{"formula": "sodium vanadium hydride (NaV2H6)", "sg": "P4/mmm", "xc": "DFT (r2SCAN)", "max. atomic moment [μB]": 1.59, "magnetization [T]": 0.00, "absolute spin polarisation at the Fermi level [%]": 0.0, "E(lowest non-FM order) − E(FM) [meV per magnetic atom]": -91}
{"formula": "barium cobalt manganese sulfide (BaCoMnS4)", "sg": "I-4", "xc": "DFT (r2SCAN)", "max. atomic moment [μB]": 2.99, "magnetization [T]": 0.00}
{"formula": "gadolinium indium oxide (Gd3InO6)", "sg": "C2/m", "xc": "DFT (r2SCAN)", "max. atomic moment [μB]": 6.84, "magnetization [T]": 0.00, "E(lowest non-FM order) − E(FM) [meV per magnetic atom]": -3}
{"formula": "Mn4FeCr3F20", "sg": "P-1", "xc": "r2SCAN+U", "max. atomic moment [μB]": 4.16, "magnetization [T]": 0.26, "E(lowest non-FM order) − E(FM) [meV per magnetic atom]": -22}
{"formula": "copper manganese fluoride (CuMn2F6)", "sg": "P21/c", "xc": "r2SCAN+U", "max. atomic moment [μB]": 4.21, "magnetization [T]": 0.00, "E(lowest non-FM order) − E(FM) [meV per magnetic atom]": -39}
{"formula": "GdGaAl", "sg": "Imm2", "xc": "DFT (r2SCAN)", "max. atomic moment [μB]": 7.33, "magnetization [T]": 1.45, "absolute spin polarisation at the Fermi level [%]": 29, "E(lowest non-FM order) − E(FM) [meV per magnetic atom]": 48}
{"formula": "lithium manganese telluride (LiMnTe2)", "sg": "P3m1", "xc": "DFT (PBE)", "max. atomic moment [μB]": 3.87, "magnetization [T]": 0.38, "absolute spin polarisation at the Fermi level [%]": 79, "E(lowest non-FM order) − E(FM) [meV per magnetic atom]": 32}
{"formula": "Fe2OF3", "sg": "P-1", "xc": "r2SCAN+U", "max. atomic moment [μB]": 3.92, "magnetization [T]": 0.17, "E(lowest non-FM order) − E(FM) [meV per magnetic atom]": -116}
{"formula": "Gd2FeI2", "sg": "P-3m1", "xc": "r2SCAN+rVV10", "remark": "the magnetic order is undecided", "max. atomic moment [μB]": 7.35, "magnetization [T]": 0.00, "absolute spin polarisation at the Fermi level [%]": 0.0, "E(lowest non-FM order) − E(FM) [meV per magnetic atom]": -225}
{"formula": "cesium silver molybdenum chloride (Cs2AgMoCl6)", "sg": "Fm-3m", "xc": "DFT (PBE)", "max. atomic moment [μB]": 2.02, "magnetization [T]": 0.00, "E(lowest non-FM order) − E(FM) [meV per magnetic atom]": -4}
{"formula": "Ca4MnO5", "sg": "R-3m", "xc": "r2SCAN+U", "max. atomic moment [μB]": 4.32, "magnetization [T]": 0.00, "E(lowest non-FM order) − E(FM) [meV per magnetic atom]": -38}
{"formula": "Ta3Mn3C", "sg": "I41md", "xc": "DFT (r2SCAN)", "max. atomic moment [μB]": 3.19, "magnetization [T]": 0.27, "absolute spin polarisation at the Fermi level [%]": 8, "E(lowest non-FM order) − E(FM) [meV per magnetic atom]": -77}
{"formula": "BaFe2O3Se", "sg": "P-31m", "xc": "DFT (PBE)", "max. atomic moment [μB]": 3.05, "magnetization [T]": 0.00, "E(lowest non-FM order) − E(FM) [meV per magnetic atom]": -670}
{"formula": "Mn2SiTe4", "sg": "P-4m2", "xc": "r2SCAN+rVV10", "max. atomic moment [μB]": 4.04, "magnetization [T]": 0.00, "E(lowest non-FM order) − E(FM) [meV per magnetic atom]": -479}
{"formula": "K6CuSi2O8", "sg": "P-1", "xc": "DFT (r2SCAN)", "max. atomic moment [μB]": 0.61, "magnetization [T]": 0.00, "E(lowest non-FM order) − E(FM) [meV per magnetic atom]": -2}
{"formula": "Mg2Cr4SeS7", "sg": "R3m", "xc": "DFT (r2SCAN)", "max. atomic moment [μB]": 2.82, "magnetization [T]": 0.52, "E(lowest non-FM order) − E(FM) [meV per magnetic atom]": 10}
{"formula": "MnHPO3", "sg": "R-3", "xc": "PBE+U", "max. atomic moment [μB]": 4.28, "magnetization [T]": 0.00, "E(lowest non-FM order) − E(FM) [meV per magnetic atom]": -63}
{"formula": "lanthanum rhenium oxide (La2ReO6)", "sg": "P21/c", "xc": "DFT (PBEsol)", "remark": "the magnetic order is undecided", "max. atomic moment [μB]": 0.37, "magnetization [T]": 0.09, "absolute spin polarisation at the Fermi level [%]": 96, "E(lowest non-FM order) − E(FM) [meV per magnetic atom]": 3}
{"formula": "CeB4C2", "sg": "I4/mmm", "xc": "DFT (r2SCAN)", "max. atomic moment [μB]": 0.45, "magnetization [T]": 0.00, "absolute spin polarisation at the Fermi level [%]": 0.0, "E(lowest non-FM order) − E(FM) [meV per magnetic atom]": -7}
{"formula": "NaMn2SbTe", "sg": "P3m1", "xc": "r2SCAN+rVV10", "max. atomic moment [μB]": 4.26, "magnetization [T]": 0.00, "E(lowest non-FM order) − E(FM) [meV per magnetic atom]": -244}
{"formula": "zinc manganese sulfide (ZnMn4S5)", "sg": "P3m1", "xc": "r2SCAN+rVV10", "max. atomic moment [μB]": 4.11, "magnetization [T]": 0.00, "E(lowest non-FM order) − E(FM) [meV per magnetic atom]": -189}
{"formula": "Gd3Pt4Si4", "sg": "Immm", "xc": "DFT (r2SCAN)", "remark": "the magnetic order is undecided", "max. atomic moment [μB]": 7.10, "magnetization [T]": 0.00, "absolute spin polarisation at the Fermi level [%]": 0.0, "E(lowest non-FM order) − E(FM) [meV per magnetic atom]": -1}
{"formula": "Gd6C3Cl5", "sg": "C2/m", "xc": "DFT (PBE)", "max. atomic moment [μB]": 6.94, "magnetization [T]": 0.00, "absolute spin polarisation at the Fermi level [%]": 0.0, "E(lowest non-FM order) − E(FM) [meV per magnetic atom]": -1}
{"formula": "ytterbium manganese antimonide (YbMnSb2)", "sg": "P4/nmm", "measured": "YbMnSb2 (orthorhombic Pnma): ordered moment 3.17 μB (single crystal, for Mn, single-crystal neutron diffraction)", "xc": "DFT (r2SCAN)", "max. atomic moment [μB]": 4.05, "magnetization [T]": 0.00, "absolute spin polarisation at the Fermi level [%]": 0.0, "E(lowest non-FM order) − E(FM) [meV per magnetic atom]": -201}
{"formula": "Ca5Mn2O4(OH)8", "sg": "P-1", "xc": "r2SCAN+U+rVV10", "max. atomic moment [μB]": 3.30, "magnetization [T]": 0.00, "E(lowest non-FM order) − E(FM) [meV per magnetic atom]": -41}
{"formula": "cesium sodium ruthenium fluoride (Cs2NaRuF6)", "sg": "Fm-3m", "xc": "DFT (r2SCAN)", "remark": "the magnetic order is undecided", "max. atomic moment [μB]": 0.64, "magnetization [T]": 0.00, "E(lowest non-FM order) − E(FM) [meV per magnetic atom]": 0.0}
{"formula": "Sc2FeIr3", "sg": "P63/mmc", "xc": "DFT (r2SCAN)", "max. atomic moment [μB]": 2.99, "magnetization [T]": 0.00, "absolute spin polarisation at the Fermi level [%]": 0.0, "E(lowest non-FM order) − E(FM) [meV per magnetic atom]": -58.3}
{"formula": "protactinium uranium oxide (PaUO5)", "sg": "Pmma", "xc": "r2SCAN+rVV10", "max. atomic moment [μB]": 0.88, "magnetization [T]": 0.00, "E(lowest non-FM order) − E(FM) [meV per magnetic atom]": -8}
{"formula": "MnO(OH)", "sg": "Cm", "xc": "r2SCAN+rVV10", "max. atomic moment [μB]": 3.21, "magnetization [T]": 0.00, "E(lowest non-FM order) − E(FM) [meV per magnetic atom]": -59}
{"formula": "LiCaCoF6", "sg": "C2/c", "xc": "r2SCAN+U", "remark": "the magnetic order is undecided", "max. atomic moment [μB]": 3.16, "magnetization [T]": 0.00, "E(lowest non-FM order) − E(FM) [meV per magnetic atom]": 0.0}
{"formula": "alpha-CoI2", "sg": "P-3m1", "xc": "r2SCAN+U", "max. atomic moment [μB]": 2.63, "magnetization [T]": 0.00, "E(lowest non-FM order) − E(FM) [meV per magnetic atom]": -2}
{"formula": "cesium lithium silver fluoride (Cs2LiAgF6)", "sg": "P-3m1", "xc": "DFT (r2SCAN)", "remark": "the magnetic order is undecided", "max. atomic moment [μB]": 0.92, "magnetization [T]": 0.13, "E(lowest non-FM order) − E(FM) [meV per magnetic atom]": 0.0}